## intermetallic Sc<sub>4</sub>NiPt<sub>2</sub> in #166
the Boltzmann equation for a metal (on r2SCAN's electron-phonon coupling, with PBEsol's spin-orbit correction) results
electronic mean free path ℓ at room temperature from r²SCAN, with any spin–orbit coupling correction included: 8.7 nm
phonon-limited electrical resistivity at room temperature: 24.79 μΩ cm
line resistivity at 8 nm linewidth and 300 K (square cross-section, r2SCAN with any spin-orbit coupling correction): 46.8 μΩ cm
electron transport relaxation time τ<sub>tr</sub> at room temperature (Drude model, r2SCAN, incl. any SOC correction): 20.3 fs
ρ<sub>max</sub>/ρ<sub>min</sub> over directions (r2SCAN, SOC-corrected where applicable): 1.22
ρ<sub>ph</sub>(300 K) along the best-conducting direction (r2SCAN, SOC-corrected where applicable): 23.31 μΩ cm

## matlockite-type barium bromide fluoride
Boltzmann equation in r2SCAN results
ratio of maximum to minimum directional lattice thermal conductivity at room temperature from the Boltzmann transport equation with the r2SCAN functional: 1.53
lattice contribution to the thermal conductivity along the least conducting axis at room temperature, calculated by solving the BTE with the r²SCAN functional: 1.73 W/mK
r2SCAN average phonon linewidth-to-frequency ratio at room temperature: 2.5 %
isotropic average of the lattice thermal conductivity tensor at room temperature (Boltzmann transport, r2SCAN meta-GGA): 2.35 W/mK

## MgCd<sub>4</sub>O<sub>5</sub> (magnesium cadmium oxide) in #82
Boltzmann equation in r2SCAN results
Wigner coherence term as a fraction of the total lattice thermal conductivity at room temperature (r2SCAN, Boltzmann transport): 1.93 %
ratio of maximum to minimum directional lattice thermal conductivity at room temperature from the Boltzmann transport equation with the r2SCAN functional: 1.26
lattice contribution to the thermal conductivity along the least conducting axis at room temperature, calculated by solving the BTE with the r²SCAN functional: 6.60 W/mK
r2SCAN average phonon linewidth-to-frequency ratio at room temperature: 1.3 %
isotropic average of the lattice thermal conductivity tensor at room temperature (Boltzmann transport, r2SCAN meta-GGA): 7.75 W/mK

## HfTeS in #156
r2SCAN+rVV10, from the Fermi surface results
mean plasma frequency: 0.31 eV

## K2NdAs5O15 in Cc
DFT-r2SCAN results
theoretical density: 3.87 g/cm³
energy relative to the most stable decomposition products: 36 meV/atom

## CuMgInTe3 in Cm
DFT-HSE06 results
computed lowest direct bandgap: 1.36 eV

## β-trisilicon tetranitride in #176
r2SCAN, of the electrons alone, at long wavelengths results
birefringence magnitude: 0.020
RI: 2.001
measured: refractive index = 2.05 (β, at 589 nm, in the basal plane)

## CaAg<sub>2</sub>O<sub>4</sub> (calcium silver oxide) in #88, (2 1 1) surface
r2SCAN+rVV10 results
ionisation energy: 5.39 eV

## Tb<sub>3</sub>OsB<sub>7</sub> (terbium osmium boride) in #63
DFT-r2SCAN results
E<sub>form</sub>: -0.69 eV/atom

## Ag<sub>2</sub>MgSiSe<sub>3</sub>S in #7
DD-r2SCANH with spin-orbit coupling results
computed bandgap: 2.90 eV

## Fe<sub>2</sub>AlO<sub>2</sub>(BO<sub>3</sub>) in #55
r2SCAN+U results
remark: the magnetic order is undecided
magnetic moment per atom: 0.44 μB per atom

## Ag<sub>2</sub>HgSiS<sub>4</sub> in #33
DFT-r2SCAN results
magnetic moment per atom: 0.00 μB per atom

## ilmenite sodium metaantimonate in #148
DFT-r2SCAN results
r2SCAN high-frequency relative permittivity: 3.10

## dipotassium hexachlororuthenate in #12
DFT-r2SCAN results
TDDFT absorption depth at 30.4 nm: 83.4 nm
TDDFT absorption depth at 58.4 nm: 9.4 nm
reflectivity at 30.4 nm (TDDFT): 0.52 %
reflectivity at 58.4 nm (TDDFT): 8.8 %

## Heusler Co2FeSn in Fm-3m
DFT-r2SCAN results
maximum magnetic moment on an individual atom: 3.19 μB
magnetisation μ<sub>0M</sub>: 1.32 T
absolute spin polarisation at the Fermi level: 100 %
ferromagnetic stabilization energy relative to the lowest competing magnetic order: 153 meV per magnetic atom
measured: Co2FeSn (Fm-3m): saturation moment per atom = 1.295 μB (film, 5 K, magnetometry)

## AgCdAlTe<sub>3</sub> (silver cadmium aluminum telluride) in #8
DFT-r2SCAN results
phonon thermal conductivity κ<sub>ph</sub> in the direction where it is highest, from the Boltzmann equation with r2SCAN at room temperature: 2.25 W/mK

## BiPdSbO6 in P312
DFT-r2SCAN results
magnetic moment per atom: 0.00 μB per atom

## β-iron monoboride
r2SCAN, from the Fermi surface results
mean plasma frequency: 3.17 eV

## La<sub>2</sub>GaN<sub>3</sub> (lanthanum gallium nitride) in #15, (1 0 -1) surface
DFT-r2SCAN results
ionisation energy: 3.37 eV

## CaScSbTe in P63mc
Meep, on r2SCAN+rVV10 with the gap of HSE06 results
extinction ratio of the wire grid at 365 nm: 26.4 dB
transmission of the wire grid at 365 nm: 66 %

## MgZn<sub>3</sub>O<sub>4</sub> (magnesium zinc oxide) in #8
DFT-r2SCAN results
phonon thermal conductivity κ<sub>ph</sub> in the direction where it is highest, from the Boltzmann equation with r2SCAN at room temperature: 31.93 W/mK

## Sr<sub>3</sub>AsP<sub>2</sub> in #189
TASK results
computed bandgap: 1.27 eV

## Ag<sub>2</sub>CuSbS<sub>4</sub> in #121
DFT-r2SCAN results
phonon mean free path at 50% cumulative lattice thermal conductivity at room temperature (BTE, r2SCAN): 5.9 nm
four-phonon contribution to the total scattering rate of heat-carrying phonons at room temperature (BTE, r2SCAN): 32.0 %

## AgIn<sub>3</sub>Sb<sub>2</sub>Te<sub>2</sub> in #115
DFT-HSE06 results
computed lowest direct bandgap: 0.45 eV

## pyrite-type CdS2 in Pa-3
strained cells' levels (r2SCAN, without spin-orbit coupling) results
electron deformation potential: 3.1 eV

## CaMo<sub>2</sub>O<sub>4</sub> (calcium molybdenum oxide) in #227
r2SCAN+U results
r2SCAN+U BTE phonon MFP at 50% thermal conductivity accumulation at room temperature: 61.2 nm
four-phonon contribution to the total scattering rate of heat-carrying phonons at room temperature (BTE, r2SCAN+U): 12.7 %
increase in κ<sub>L</sub> for isotopically pure versus natural material at room temperature in r2SCAN+U: 3.2 %

## Ni<sub>2</sub>FeSbO<sub>6</sub> in #146
DFT-r2SCAN results
remark: without scattering by spins
r2SCAN phonon thermal conductivity in the a direction at room temperature from Boltzmann transport theory: 12.60 W/mK
lattice thermal conductivity along the b axis at room temperature (BTE, r2SCAN): 12.60 W/mK
lattice thermal conductivity along the c axis at room temperature (BTE, r2SCAN): 12.38 W/mK
κ<sub>L</sub> (avg., isotopically pure, 300 K, r2SCAN-BTE): 12.63 W/mK
phonon thermal conductivity κ<sub>ph</sub> in the direction where it is highest, from the Boltzmann equation with r2SCAN at room temperature: 12.60 W/mK

## tetragonal spinel cobalt manganite
DFT-r2SCAN results
bulk modulus B: 154 GPa

## Ag<sub>2</sub>CdSiTe<sub>4</sub> in #82, temperature: 300
DFT-r2SCAN results
lattice thermal conductivity along the c axis at room temperature (BTE, r2SCAN): 1.01 W/mK

## intermetallic HfTi<sub>2</sub>Sn in #63
r2SCAN, from the optical spectrum results
free-carrier plasma energy: 1.60 eV

## Co<sub>3</sub>B<sub>2</sub> (cobalt boride) in #127
DFT-r2SCAN results
E<sub>form</sub>: -0.12 eV/atom

## intermetallic CsRb<sub>2</sub>Au<sub>7</sub> in #38
DFT-r2SCAN results
magnetic moment per atom: 0.00 μB per atom